rock salt PbTe; revTPSS; isotropic modulus of rigidity: 25.0 GPa; E (polycrystalline average): 62.4 GPa; ν_iso: 0.248; stiffness matrix element C11: 118 GPa; stiffness matrix element C12: 3.1 GPa; stiffness matrix element C13: 3.1 GPa [experimental value: shear modulus 21.1 GPa (rock salt, ultrasonic sound velocity), Young's modulus 56.9 GPa, Poisson's ratio 0.26, C11 107.2 GPa (altaite, 298 K), C12 7.7 GPa (single crystal, 298 K, adiabatic)]
KOs2O6 (Fd-3m); MS2; unit cell dimension a: 10.092 Å [experimental value: a = 10.107 Å]
scheelite CaWO4; r2SCAN0; static εr: 9.8 [experimental value: static permittivity 10 (ceramic, microwave frequency)]
half-Heusler ZrCoSb; PBE+D3; unit cell dimension a: 6.030 Å [experimental value: a = 6.068 Å (MgAgAs type (half-Heusler))]
KBiSe2 (R-3m); r2SCAN+D3; unit cell dimension a: 4.254 Å; unit-cell parameter c: 22.888 Å [experimental value: a = 4.264, c = 23.029 Å (298 K, diffraction)]
TmFeO3 (Pnma); r2SCAN+D3; atomic volume: 10.8 Å³ per atom [experimental value: volume 11.10 Å³/atom (diffraction)]
Pb2VO2(SeO3)2Cl (P21); DFT (LDA); unit cell dimension a: 8.158 Å; unit cell dimension b: 5.209 Å; unit-cell parameter c: 10.421 Å; unit-cell angle β: 111.35 degrees [experimental value: a = 8.333, b = 5.317, c = 10.71 Å (single crystal, 293 K, single-crystal X-ray diffraction, on the paper's own axes)]
kyawthuite (BiSbO4); r2SCANh; ion-clamped dielectric constant: 4.67
Na2MnGe2Se6 (I4/mcm); PBE0 (remark: in its own antiferromagnetic order); magnetization M: 0.00 μ_B/atom
rock salt CsF, r²SCAN-relaxed geometry; G0W0 and the Bethe-Salpeter equation, for the lowest exciton, which may be dark or indirect (remark: estimated for the indirect exciton, with the direct one at 8.29 eV); theoretical optical gap E_opt: 7.90 eV [experimental value: band gap 9.8 eV (NaCl structure)]
γ-CuI (F-43m); r2SCAN+D3; static εr: 6.9 [experimental value: static permittivity 6.5 (experimental value quoted from Hanson et al.)]
1T-PtS2 (P-3m1); DFT (PBEsol); unit cell dimension a: 3.572 Å; unit-cell parameter c: 4.768 Å [experimental value: a = 3.55, c = 5.03 Å (CdI2 type (C6))]